Benchmark for Na2ZnGe (Cmcm)

Volume. Experiment gives 23.45 Å³/atom (167 K, diffraction). Calculations give 24.53 Å³/atom with revPBE, 23.89 Å³/atom with SevenNet-0 (machine-learned potential), 22.86 Å³/atom with PET-MAD-S 1.6 (machine-learned potential), 22.46 Å³/atom with r2SCAN+rVV10, 23.71 Å³/atom with PBE and 22.82 Å³/atom with r²SCAN.